DFT results

HSE06 hybrid DFT predicts that InAl4As4Sb (R3m) has a length of lattice vector a of 4.141 Å, a cell parameter along the c axis of 50.83 Å, a density of 4.250 g/cm³, an average distance from each atom to its closest neighbor of 2.494 Å, a minimum first-shell coordination distance d_min of As of 2.446 Å and a maximum distance from As to its first-shell neighbors of 2.640 Å.

r2SCAN meta-GGA predicts that tetragonal VCr7 (I4/mmm) (at 6 GPa) has a length of lattice vector a of 3.993 Å, a cell parameter along the c axis of 11.32 Å, a density of 7.638 g/cm³, an average distance from each atom to its closest neighbor of 2.441 Å, a minimum first-shell coordination distance d_min of V of 2.455 Å and a maximum distance from V to its first-shell neighbors of 2.455 Å.

HSE06+D3 gives triclinic C52H32N6 (P-1) (at 0.5 GPa) a length of lattice vector a of 8.310 Å, a b lattice parameter of 8.586 Å, a cell parameter along the c axis of 14.35 Å, a density of 1.379 g/cm³, an average distance from each atom to its closest neighbor of 1.162 Å and a minimum first-shell coordination distance d_min of C of 1.078 Å. In experiments on C52H32N6 (P-1), a = 8.654, b = 8.868, c = 14.316 Å (single crystal, 295 K, single-crystal X-ray diffraction, on the paper's own axes).

r2SCAN meta-GGA gives trigonal Nb3Al2Mo4 (P-3m1) (-3% uniaxial strain along [1-100]) a length of lattice vector a of 4.449 Å, a cell parameter along the c axis of 8.327 Å, a density of 8.154 g/cm³, an average distance from each atom to its closest neighbor of 2.643 Å, a minimum first-shell coordination distance d_min of Nb of 2.621 Å and a maximum distance from Nb to its first-shell neighbors of 3.241 Å.

r²SCAN+D3(BJ) predicts that Pt2S3 (R-3m) (at 1.5 GPa) has a length of lattice vector a of 3.565 Å, a cell parameter along the c axis of 47.24 Å, a density of 9.320 g/cm³, an average distance from each atom to its closest neighbor of 2.352 Å, a minimum first-shell coordination distance d_min of S of 2.302 Å and a maximum distance from S to its first-shell neighbors of 2.390 Å.

HSE06+D3 gives CdI2-type HfSe2 (+1.5% uniaxial strain along [1-100]) a length of lattice vector a of 3.776 Å, a cell parameter along the c axis of 6.320 Å, a density of 7.223 g/cm³, an average distance from each atom to its closest neighbor of 2.661 Å, a minimum first-shell coordination distance d_min of Se of 2.661 Å and a maximum distance from Se to its first-shell neighbors of 2.674 Å. In the lab, unstrained HfSe2 (P-3m1) shows a = 3.75, c = 6.16 Å (X-ray diffraction) and a density of 7.46 g/cm³.

HSE06 hybrid DFT gives B2 BaSe a length of lattice vector a of 3.967 Å, a density of 5.755 g/cm³ and an average distance from each atom to its closest neighbor of 3.435 Å. In experiments on BaSe (B1, Fm-3m), the density is 5.02 g/cm³.

HSE06+D3 predicts that monoclinic PNO2F6 (C2/m) (at 0.5 GPa) has a length of lattice vector a of 8.633 Å, a b lattice parameter of 5.638 Å, a cell parameter along the c axis of 4.869 Å, a density of 2.677 g/cm³, an average distance from each atom to its closest neighbor of 1.464 Å and a minimum first-shell coordination distance d_min of O of 1.122 Å.

DFT (PBEsol) predicts that tetragonal FePt3Pd12 (P4/mmm) has a length of lattice vector a of 3.866 Å, a cell parameter along the c axis of 15.49 Å, a density of 13.76 g/cm³, an average distance from each atom to its closest neighbor of 2.713 Å, a minimum first-shell coordination distance d_min of Pd of 2.679 Å and a maximum distance from Pd to its first-shell neighbors of 2.781 Å.

HSE06 hybrid DFT gives orthorhombic Pb2Mg6Se4Te3S (Fmm2) (-2% biaxial strain in the (001) plane) a length of lattice vector a of 8.579 Å, a b lattice parameter of 8.701 Å, a cell parameter along the c axis of 26.45 Å, a density of 4.344 g/cm³, an average distance from each atom to its closest neighbor of 2.635 Å and a minimum first-shell coordination distance d_min of Te of 2.751 Å.

r2SCAN meta-GGA gives Cu2ZnGeTe4 (I-4) (+1% uniaxial strain along [001]) a length of lattice vector a of 6.002 Å, a cell parameter along the c axis of 12.11 Å, a density of 5.904 g/cm³, an average distance from each atom to its closest neighbor of 2.582 Å, a minimum first-shell coordination distance d_min of Te of 2.558 Å and a maximum distance from Te to its first-shell neighbors of 2.649 Å. Measurements on unstrained Cu2ZnGeTe4 (stannite, I-42m) find a density of 6.067 g/cm³ (300 K, X-ray).

HSE06 hybrid DFT gives Cd5Mg3S7Te (Cm) a length of lattice vector a of 14.46 Å, a b lattice parameter of 8.346 Å, a cell parameter along the c axis of 6.759 Å, a density of 4.018 g/cm³, an average distance from each atom to its closest neighbor of 2.506 Å and an interaxial angle β in the conventional cell of 90.24 degrees.

r2SCAN meta-GGA predicts that orthorhombic Pd5Au (Cmmm) has a length of lattice vector a of 3.976 Å, a b lattice parameter of 11.82 Å, a cell parameter along the c axis of 3.932 Å, a density of 13.10 g/cm³ and an average distance from each atom to its closest neighbor of 2.771 Å.

r2SCAN meta-GGA gives Cu2In3Sn2 (C2/m) a length of lattice vector a of 13.70 Å, a b lattice parameter of 3.256 Å, a cell parameter along the c axis of 6.798 Å, a density of 7.765 g/cm³, an average distance from each atom to its closest neighbor of 2.790 Å and an interaxial angle β in the conventional cell of 91.17 degrees.

r2SCAN meta-GGA gives orthorhombic Ta3W3Mo2 (Immm) a length of lattice vector a of 3.206 Å, a b lattice parameter of 4.552 Å, a cell parameter along the c axis of 18.09 Å, a density of 16.18 g/cm³, an average distance from each atom to its closest neighbor of 2.735 Å and a minimum first-shell coordination distance d_min of Ta of 2.778 Å.

HSE06 hybrid DFT predicts that orthorhombic Bi2O2S (Pnnm) (at 3 GPa) (remark: doubtful: the cell's symmetry or starting geometry may have kept it from a lower structure) has a length of lattice vector a of 3.790 Å, a b lattice parameter of 11.81 Å, a cell parameter along the c axis of 3.790 Å, a density of 9.433 g/cm³, an average distance from each atom to its closest neighbor of 2.456 Å and a minimum first-shell coordination distance d_min of S of 3.159 Å. In experiments on Bi2O2S (Pnnm), a = 3.874 Å (X-ray diffraction, on the paper's own axes).